Within rev-vdW-DF2, a 2D form of CrOCl (chromium(III) oxychloride) (Pmmn, #59) (2 layers thick) is found to have a cleavage energy E_cl of 0.23 J m⁻².
Within PBE, a neutral tin-on-germanium antisite (site 1 of 3) in SnGe3SeTe3 (P1, #1) (biaxially strained by -1% in the (001) plane (ordered-cell indices), supercell of 32 atoms, chemical potentials of the pure elements) (remark: doubtful) is found to have a defect formation enthalpy ΔH_f of -0.20 eV.
Within MACE-MPA-0 (machine-learned potential), tin-site indium (site 8 of 10) in Sn5Ge (P1, #1) (on 1 of 20 sublattice sites) is found to have a substitution energy E_sub of 0.11 eV.
Within PBE, the (110) surface of NbW2CrP2 (P4mm) (9.0 Å film) (remark: doubtful) is found to have a DOS within ~0.2 eV of E_F of 0.668 states/eV per atom.
Within PBE, the (100) surface of gamma-TiCu (P4/nmm) (4.7 Å film) is found to have a WF of 3.68 eV.
A neutral vacant gallium site (site 1 of 4) in AlGa4As5 (Cm, #8) (relative to the pure elements, supercell of 30 atoms) was studied in LDA (remark: doubtful: it includes the strain energy of another functional's geometry), where its defect formation enthalpy ΔH_f equals 3.91 eV.
Within SevenNet-l3i5 (machine-learned potential), bismuth-site titanium in cubic cesium silver bismuth chloride (on 1 of 4 sublattice sites) is found to have a substitution energy E_sub of -2.41 eV.
Al6As5P (P31m, #157) was studied in GFN1-xTB (tight binding), where its bulk elastic modulus equals 68 GPa.
WSnO5 (Pmma, #51) was studied in rev-vdW-DF2, where its DOS within ~0.4 eV of E_F equals 0.165 states/eV per atom.
The (001) surface of theta-aluminium oxide (film thickness 11.0 Å) was studied in LDA, where its electron affinity (EA) equals 4.29 eV. When Al2O3 (phase not stated) is measured, the electron affinity is 1 eV.
Within HSE06, a 2D form of Sb2Te3 (antimony tritelluride) (R-3m, #166) (3 layers thick) is found to have a calculated energy band gap of 0.44 eV. Measurements on bulk Sb2Te3 (rhombohedral, R-3m) find a band gap of 0.3 eV.
Within HSE06@PBE, the (100) surface of HgK2O2 (I4/mmm, #139) (film thickness 3.9 Å) is found to have an ionisation energy of 4.06 eV.
PbGeSi4C4Sn2 (Cm) was studied in PBE (remark: doubtful: it includes the strain energy of another functional's geometry), where its formation energy equals 0.42 eV per atom.
The neutral nitrogen self-interstitial in Hf4CN3 (Pm-3m, #221) (relative to the pure elements, supercell of 32 atoms) was studied in PET-OMat-S (machine-learned potential), where its defect formation enthalpy ΔH_f equals 2.94 eV.
Within rev-vdW-DF2, a 2D form of 3R-tungsten disulphide (2 layers thick) (remark: doubtful) is found to have an electron affinity (EA) of 4.07 eV.
A neutral vacant indium site (3-fold site) in In2CTe (R3m, #160) (biaxially strained by -1% in the (0001) plane (ordered-cell indices), supercell of 28 atoms, chemical potentials of the pure elements) was studied in SevenNet-0 (machine-learned potential), where its defect formation enthalpy ΔH_f equals 3.14 eV.
Phosphorus-site germanium in GaLi2PTe (P4/mmm, #123) (on 1 of 5 sublattice sites) was studied in MACE-MPA-0 (machine-learned potential), where its substitution energy E_sub equals 0.70 eV.
Within r2SCAN, AlB2-type TiB2 (P6/mmm) is found to have a DOS within ~0.2 eV of E_F of 0.126 states/eV per atom.
Within MACE-MPA-0+D3(BJ) (machine-learned potential), brucite H2MgO2 (P-3m1) is found to have a bulk elastic modulus of 66 GPa. In experiments on it, the bulk modulus is 42 GPa (quasi-hydrostatic compression).
A neutral indium-on-scandium antisite (site 2 of 3) in Ga2InSc3N6 (Cm, #8) (relative to the pure elements, supercell of 24 atoms) was studied in PET-OMAD-S (machine-learned potential), where its defect formation enthalpy ΔH_f equals 4.75 eV.
Within HSE06, a 2D form of SnPbO2 (P4mm, #99) (5 layers thick) is found to have a calculated energy band gap of 0.00 eV.
Within PBE, B2 TiCo (Pm-3m, #221) is found to have a largest single-site spin moment (m_max) of 0.001 μB.
Within PBE, the (010) surface of ZrNbZn2 (Amm2) (6.3 Å film) is found to have a calculated energy band gap of 0.00 eV.
Within PBEsol, the (001) surface of AuPd (P2/m, #10) (film thickness 11.5 Å) is found to have a WF of 5.43 eV.
Silicon-site antimony (next to 2 Ge, 3 Si and 5 W) in W3Ge2Si4 (C2/m, #12) (on 1 of 12 sublattice sites) was studied in r2SCAN+SOC (remark: doubtful: it includes the strain energy of another functional's geometry), where its substitution energy E_sub equals 2.49 eV.
Within PBE, the (100) surface of K3PtO2 (P42/mnm) (6.3 Å film) is found to have a calculated energy band gap of 0.00 eV.
The (010) surface of Ta2O5 (tantalum(V) oxide) (Cmmm, #65) (film thickness 6.6 Å) was studied in r2SCAN, where its electron affinity (EA) equals 3.59 eV. Experiment gives Ta2O5 (phase not stated) an electron affinity of 3.3 eV.
Silicon-site antimony in zinc silicate phase II (on 1 of 4 sublattice sites) was studied in PBEsol (remark: doubtful), where its total magnetic moment per cell equals 0.409 μB and its largest single-site spin moment (m_max) equals 0.065 μB.
The (10-10) surface of LiMgP (P-62m, #189) (film thickness 22.7 Å) was studied in PET-OMat-S+D3(BJ) (machine-learned potential), where its specific surface energy equals 1.35 J m⁻².
The (001) surface of scheelite SrWO4 (I41/a) (11.8 Å film) was studied in r2SCAN, where its calculated energy band gap equals 4.77 eV.
The (001) surface of tetragonal scheelite BiVO4 (I41/a) (11.6 Å film) was studied in PBEsol, where its average distance from each atom to its closest neighbor equals 1.818 Å, its slab thickness between the outermost nuclei equals 10.40 Å and its minimum distance between any two atoms equals 1.662 Å.
A neutral In-on-Al antisite in In3AlO6 (R3) (40-atom cell) was studied in LDA, where its mean outward displacement of first-shell atoms from the defect site equals 0.171 Å and its largest displacement of a host atom equals 0.212 Å.